crystal & symmetry & experiment & functional & remark & result \\
\hline
Li2AgSb & F-43m & - & r2SCAN+rVV10 & - & theoretical min. direct gap 0.69 eV \\
orthorhombic KCuHfTe2S & Cmcm, No. 63 & - & hybrid DFT (HSE06) & - & theoretical min. direct gap 0.54 eV; theoretical fundamental gap including spin–orbit effects 0.43 eV \\
triclinic Sr4MgZnPt6F36 & P1, No. 1 & - & r2SCAN0 & - & theoretical min. direct gap 5.51 eV; calculated density 5.57 g cm⁻³; energy relative to the most stable decomposition products 24 meV atom⁻¹ \\
hexagonal Li3ScCl6 & P63/mcm, No. 193 & - & hybrid DFT (HSE06) & - & theoretical min. direct gap 4.77 eV \\
monoclinic K3YSc2Se2S4 & C2/m, No. 12 & - & hybrid DFT (HSE06) & - & theoretical min. direct gap 3.29 eV; calculated density 3.21 g cm⁻³; energy relative to the most stable decomposition products 18 meV atom⁻¹ \\
monoclinic Sb2O5 & C2/m, No. 12 & Sb2O5 (C2/c): density = 6.7 g/cm³; Sb2O5 (phase not stated): band gap = 3.0 eV (anodic passive film on the metal) & hybrid DFT (HSE06) & - & theoretical min. direct gap 2.26 eV; theoretical fundamental gap including spin–orbit effects 2.27 eV; calculated density 6.38 g cm⁻³; energy relative to the most stable decomposition products 14 meV atom⁻¹ \\
orthorhombic LaIrO3 & Pnma, No. 62 & - & hybrid DFT (HSE06) & - & theoretical min. direct gap 2.32 eV; theoretical fundamental gap including spin–orbit effects 2.19 eV \\
Ca6Cd2As2S5 & R-3m & - & DFT (r2SCAN) & - & theoretical min. direct gap 1.83 eV \\
wolframite-type ScNbO4 & - & optical gap = 4.8 eV (from a fit with excitons, not a Tauc plot, at room temperature, by diffuse reflectance, on a powder), band gap = 4.8 eV (monoclinic wolframite-type, powder, UV-vis diffuse reflectance) & hybrid DFT (HSE06) & - & theoretical min. direct gap 5.20 eV; theoretical fundamental gap including spin–orbit effects 5.14 eV \\
orthorhombic CuV2O6 & Cmce, No. 64 & - & hybrid DFT (HSE06) & - & theoretical min. direct gap 2.69 eV \\
rhombohedral NdAlO3 & R-3c, No. 167 & - & hybrid DFT (HSE06) & 4f levels left out & theoretical min. direct gap 5.78 eV \\
tetragonal Ba3TiO5 & I4/mcm, No. 140 & - & hybrid DFT (HSE06) & - & theoretical min. direct gap 4.23 eV; theoretical fundamental gap including spin–orbit effects 4.21 eV; calculated density 5.64 g cm⁻³; energy relative to the most stable decomposition products 4 meV atom⁻¹ \\
Zr4O6(OH)4·H2O & C2/c & - & hybrid DFT (HSE06) & - & theoretical min. direct gap 5.63 eV \\
cubic Sr(NO3)2 & Pa-3, No. 205 & - & hybrid DFT (HSE06) & - & theoretical min. direct gap 5.87 eV \\
monoclinic LiLaCdTeO6 & Pc, No. 7 & - & HSEsol & - & theoretical min. direct gap 4.63 eV; theoretical fundamental gap including spin–orbit effects 4.47 eV; calculated density 6.72 g cm⁻³; energy relative to the most stable decomposition products 37 meV atom⁻¹ \\
monoclinic TiSi2O6 & C2/c, No. 15 & - & r2SCANh & - & theoretical min. direct gap 4.91 eV; calculated density 3.19 g cm⁻³; energy relative to the most stable decomposition products 25 meV atom⁻¹ \\
rhombohedral LiScZr2N4 & R-3m, No. 166 & - & hybrid DFT (HSE06) & - & theoretical min. direct gap 3.19 eV; theoretical fundamental gap including spin–orbit effects 2.29 eV \\
orthorhombic ZnGe2S3 & Imm2, No. 44 & - & hybrid DFT (HSE06) & - & theoretical min. direct gap 2.89 eV; theoretical fundamental gap including spin–orbit effects 2.36 eV \\
Sr2GeVO6 & I4/mmm & - & r2SCANh & - & theoretical min. direct gap 1.86 eV; calculated density 5.87 g cm⁻³; energy relative to the most stable decomposition products 47 meV atom⁻¹ \\
wadeite-type K2Si4O9 & - & K2Si4O9 (phase not stated): density = 2.335 g/cm³ & HSEsol & - & theoretical min. direct gap 6.99 eV; calculated density 3.13 g cm⁻³; energy relative to the most stable decomposition products -11 meV atom⁻¹ \\
orthorhombic SnF2 & Pbcn, No. 60 & - & hybrid DFT (HSE06) & - & theoretical min. direct gap 4.01 eV \\
trigonal Be8Se3S5 & P3m1, No. 156 & - & hybrid DFT (HSE06) & - & theoretical min. direct gap 4.85 eV; theoretical fundamental gap including spin–orbit effects 3.65 eV; calculated density 3.17 g cm⁻³; energy relative to the most stable decomposition products 24 meV atom⁻¹ \\
orthorhombic Lu2Mg3O6 & Fddd, No. 70 & - & hybrid DFT (HSE06) & - & theoretical min. direct gap 5.81 eV \\
triclinic Sc4Sn3O12 & P-1, No. 2 & - & hybrid DFT (HSE06) & - & theoretical min. direct gap 4.97 eV; theoretical fundamental gap including spin–orbit effects 4.86 eV; calculated density 5.51 g cm⁻³; energy relative to the most stable decomposition products 34 meV atom⁻¹ \\